Calculated properties

Compound	Space group	Method	Result	experimental value
La3Ga5SnO14	P321	GW (G0W0 from r²SCAN)	calculated Eg 5.8 eV	band gap 4.6 eV (UV-vis absorption edge)
cesium rhodium sulfide CsRh3S5	#12	r²SCAN + SOC	hole-band spin splitting 0.00 meV; valence-band spin-splitting strength αv 0.00 eV Å; spin-splitting energy ΔE (CB) 0.00 meV; k-linear conduction-band spin-splitting coefficient 0.00 eV Å	-
C14H26N2O8	#5	r²SCAN+rVV10	effective mass of electrons 9.20 m_0	-
strontium zirconium nitride SrZrN2	#166	r²SCAN shifted to the HSE06 gap	n(0) 2.84; electronic dielectric constant 8.07; n at 589 nm 3.30; Δn(λ → ∞) 0.100; birefringence (λ = 589 nm) 0.165; direct absorption edge (α = 1 μm⁻¹) 1.73 eV	-